DFT results

Q: What does r²SCAN give for hexagonal YThBeAl2Si3 [P6_3mc]?
A: The volume is 19.6 Å³ per atom.

Task: estimate the r²SCAN result for tetragonal Ba2Ag5Ga3 [P-4m2].
Answer: volume 23.6 Å³ per atom

Task: estimate the r²SCAN result for trigonal Mn2GaCrS4 [P-3m1].
Answer: volume 19.9 Å³ per atom

Q: What does r²SCAN give for trigonal Hf2Zr2Pb2C3 [P-3m1]?
A: The volume is 17.4 Å³ per atom.

Q: What does r²SCAN give for orthorhombic SiC2 (silicon dicarbide) [Pna2_1]?
A: The volume is 9.2 Å³ per atom.

Task: estimate the r²SCAN+rVV10 result for Cs12Br13 [C2/m].
Answer: volume 41.1 Å³ per atom

Q: What does r²SCAN give for monoclinic Hf3SnO2(AsO4)4 [C2/m]?
A: The volume is 13.8 Å³ per atom.

Q: What does r²SCAN give for K4Cu2Te2S [I-42m]?
A: The volume is 31.2 Å³ per atom.

Q: What does r²SCAN+rVV10 give for orthorhombic RbGa4Ge [Pmn2_1]?
A: The volume is 23.9 Å³ per atom.

Task: estimate the r²SCAN result for SrC2 [P3121].
Answer: volume 19.2 Å³ per atom
Experimentally, SrC2 (I4/mmm) has a volume of 19.09 Å³/atom (diffraction).

Q: What does r²SCAN give for orthorhombic Pt3Ga2Si4 [Imm2]?
A: The volume is 16.3 Å³ per atom.

Task: estimate the r²SCAN result for PrTiO3 [Pnma].
Answer: volume 12.3 Å³ per atom

Q: What does r²SCAN give for monoclinic LiSi6N4 [Cc]?
A: The volume is 13.0 Å³ per atom.

Q: What does r²SCAN+rVV10 give for monoclinic barium bismuth oxide [C2/m]?
A: The volume is 16.4 Å³ per atom.
In experiments on it, the volume is 16.42 Å³/atom (diffraction).

Task: estimate the HSEsol result for monoclinic Al6CON4 [P2_1].
Answer: volume 10.5 Å³ per atom

Q: What does r²SCAN+U give for cubic Ni3MnO4 [Pm-3m]?
A: The volume is 9.6 Å³ per atom.

Task: estimate the r²SCAN result for MgTa2F12 [R-3].
Answer: volume 13.8 Å³ per atom

Q: What does r²SCAN+rVV10 give for tetragonal ordered Mg1.5Cd0.5RhCuSb2 [P-4m2]?
A: The volume is 19.8 Å³ per atom.

Q: What does r²SCAN+rVV10 give for tetragonal Zn6Ga5SbSe16 [P-4]?
A: The volume is 23.9 Å³ per atom.

Task: estimate the r²SCAN result for Re3TcC2 [Pmc21].
Answer: volume 11.4 Å³ per atom

Task: estimate the r²SCAN+rVV10 result for monoclinic Mg4CdZnTe2Se4 [P2_1].
Answer: volume 27.8 Å³ per atom

Q: What does r²SCANh give for monoclinic Mg2Zn9GaSe12 [Pm]?
A: The volume is 23.6 Å³ per atom.

Task: estimate the r²SCAN+rVV10 result for orthorhombic AgGaP2S6 [Pbca].
Answer: volume 22.6 Å³ per atom

Task: estimate the r²SCAN+U result for CaBi2O4 [C2/m].
Answer: volume 17.5 Å³ per atom